## cubic Pb₄TeSe₃ (Pm3̄m)
PET-OMAD-S (machine-learned potential) results
vt (polycrystal): 1.597 km s⁻¹
elastic Debye temperature θD: 171.2 K

## cubic zinc telluride (ZnTe) (F4̄3m), +0.5% equibiaxial strain in (111)
PBEsol results
vt (polycrystal): 2.055 km s⁻¹
elastic Debye temperature θD: 224.6 K
experiment: unstrained ZnTe (F-43m): Debye temperature 220 K (from elastic constants, from measured elastic constants)

## orthorhombic AlB₂P₃ (Imm2)
PBE results
vt (polycrystal): 5.877 km s⁻¹
elastic Debye temperature θD: 793.5 K

## trigonal InGa₂N₃ (P3m1)
PBEsol results
vt (polycrystal): 3.498 km s⁻¹
elastic Debye temperature θD: 498.4 K